Experiment gives Rh2NiSn (Fm-3m) a volume of 14.44 Å³/atom (diffraction).
Q: What does DFT (PBEsol) give for Rh2NiSn in Fm-3m?
A: The V/N is 14.2 Å3/atom.

Task: estimate the HSE06 hybrid DFT result for Rh substituting for Mo in Mo in Im-3m (1 in 32).
Answer: density of states within about 0.4 eV of the Fermi energy 0.539 states/eV per atom

Task: estimate the MS2 result for CaPbMo2O8 in I-4 (remark: doubtful: it includes the strain energy of another functional's geometry).
Answer: ΔE_mix vs. I41/a CaMoO4 and I41/a PbMoO4 7.745 meV atom⁻¹

Q: What does r2SCAN meta-GGA give for the (11-20) facet of rhombohedral Ba2PtAl in R3m (8.9 Å film)?
A: The average nearest-neighbor distance is 2.821 angstrom, the film thickness measured between the outermost atomic centers is 6.988 angstrom and the separation of the closest pair of atoms is 2.441 angstrom.